Simulation summary

According to r2SCAN+rVV10, Ag2SiO3 [P212121, #19] has a bulk modulus of 102 GPa.
According to r2SCAN+rVV10, Sn6PbGeS8 [Pm, #6] has a bulk modulus of 33 GPa.
According to r2SCAN+rVV10, SnMgSb2 [I-42d, #122] has a bulk modulus of 42 GPa.
According to r2SCAN+rVV10, Ti2Nb7WSe14S2 [P-6m2] has a bulk modulus of 76 GPa.
At the r2SCAN level, Cs2Mg2Be3F12 [P213] shows a bulk modulus of 52 GPa.
At the r2SCAN level, GaFe2Mn4Ge [Amm2, #38] shows a bulk modulus of 105 GPa.
At the r2SCAN level, Ni4VTi5 [P4/m, #83] (nonmagnetic calculation) shows a bulk modulus of 165 GPa.
At the r2SCAN+rVV10 level, BiCdNa2KO [Cmcm, #63] shows a bulk modulus of 27 GPa.
At the r2SCAN level, Nb2YO6 [Pnma, #62] shows a bulk modulus of 183 GPa.
Experiment gives AlF3 (R-3c) a bulk modulus of 53.06 GPa (powder, 295 K, diamond-anvil X-ray diffraction). At the r2SCAN level, η-AlF3 shows a bulk modulus of 83 GPa.
At the r2SCAN level, Fe3Ta [P4/mmm, #123] shows a bulk modulus of 186 GPa.
According to r2SCAN, CoNi2S6 [P21/c, #14] has a bulk modulus of 98 GPa.
According to r2SCAN+rVV10, K3As [P63/mmc, #194] has a bulk modulus of 15 GPa.
According to r2SCAN, Fe5Cd4CsS12 [P1, #1] has a bulk modulus of 32 GPa.
At the r2SCAN level, NiSbAs [Cc] shows a bulk modulus of 72 GPa.
According to r2SCAN, PtRhMn2 [I4/mmm, #139] has a bulk modulus of 163 GPa.
At the r2SCAN level, Al3CoO6 [R32, #155] (nonmagnetic calculation) shows a bulk modulus of 261 GPa.
At the r2SCAN level, RuFe3Ba2Ge4 [C2, #5] shows a bulk modulus of 65 GPa.
According to r2SCAN, FeMnYO4 [P2/m, #10] has a bulk modulus of 152 GPa.
According to r2SCAN, CrHoO4 [P21/c, #14] has a bulk modulus of 120 GPa.
At the r2SCAN level, BeGeO3 [R-3c, #167] shows a bulk modulus of 251 GPa.
At the r2SCAN+D4 level, S6O18 [P-1, #2] shows a bulk modulus of 13 GPa.
At the r2SCAN level, Ga2Pt [P4/n, #85] shows a bulk modulus of 122 GPa.
At the r2SCAN level, Mn2Ti [I4/mmm, #139] (nonmagnetic calculation) shows a bulk modulus of 226 GPa.